Computed values

## Sc2W3O12 [Pbcn]
DFT-r2SCAN results
incompressibility: 35 GPa

## chalcopyrite InGaP2 [I-42d], gap: HSE06, wavelength: 589, thickness: 500
r2SCAN with independent particles and HSE06's gap results
spread in the absorption edge across light polarizations: 0.02 eV
α at λ = 589 nm: 0.00 per μm
photovoltaic efficiency limit for an absorber thickness of 500 nm: 16.1 %
independent-particle electronic dielectric constant: 8.89

## double perovskite Ba2CaIrO6
DFT-r2SCAN results
enthalpy of formation: -2.39 eV atom⁻¹

## Na2Zn2Si2O7 [Ama2]
DFT-HSE06 results
calculated minimum vertical gap between the valence and conduction bands: 5.56 eV
volumetric mass density: 3.52 g/cm³
energy above the convex hull of competing phases: -1 meV atom⁻¹

## Ba4Bi2O [I4mm]
DFT-r2SCAN results
V/N: 37.9 Å^3/atom

## FeCo5Al4 [P4/mmm]
r2SCAN+DMFT at 600 K with a fixed double counting results
relative change in ρ at one-tenth of the assumed scattering rate: 43 %
paramagnetic PF (DMFT, 600 K): 1.5 μW/(cm K²)
electronic contribution to the thermal conductivity of the paramagnetic phase at 600 K (DMFT): 13.2 W m-1 K-1

## InAl(BO3)2 [R-3]
DFT-r2SCAN results
r2SCAN Boltzmann-transport lattice thermal conductivity κl along the best-conducting direction at room temperature: 20.17 W m-1 K-1

## CaTi2Rh3 [P4/mmm]
DFT-r2SCAN results
product λ⟨ω²⟩ of EPC constant and mean square phonon frequency: 103.5 meV²
logarithmic average phonon frequency ω_log in r2SCAN, including any spin-orbit correction: 15.5 meV

## Ni5(SeO3)4Br2 [P-1]
r2SCAN+U results
V/N: 14.7 Å^3/atom
measured: volume 14.56 Å³/atom (293 K, diffraction)

## Li3MgZn [R3m]
DFT-r2SCAN results
V/N: 17.2 Å^3/atom

## A15 Nb3Al(100) surface
DFT-r2SCAN results
specific surface energy: 2.23 J m-2

## 2H-WTe2
a photodiode's simulation (drift-diffusion, with HSE06's gap and carriers and r2SCAN+rVV10's spectrum) results
bandwidth (BW) as a photodiode: 26.38 GHz
efficiency-bandwidth product: 26.37 GHz
J_sat: 1981.0 A/cm²
quantum efficiency at a wavelength of 850 nm: 100 %